DFT results

crystal & space group & system & experimental value & method & computed min. direct gap [eV] \\
\hline
InAl$_2$N$_3$ & P$\bar{3}$m1 & +2% [1$\bar{1}$00] uniaxial strain & - & B3LYP & 4.459 \\
NbS2F2 & P-1 & at 1 GPa & - & DD-RSH-CAM & 3.545 \\
Cu$_2$CdGeS$_2$Se$_2$ & Fmm2 & -1.2% (001) biaxial strain & - & r2SCAN & 0.496 \\
Ba4SrAu2S7O & Cm & - & - & r²SCAN+SOC & 0.607 \\
hawleyite (cadmium sulfide) & - & +1% (111) biaxial strain & unstrained CdS (F-43m): band gap 2.5 eV & DD-PBE0 & 2.017 \\
K$_3$H$_2$Br & P$\bar{3}$m1 & - & - & TASK & 6.590 \\
HfAuAl & F-43m & - & - & PBEsol & 0.664 \\
LiCaCoH6 & F-43m & +1% biaxial strain in the (110) plane & - & PBE0 & 5.252 \\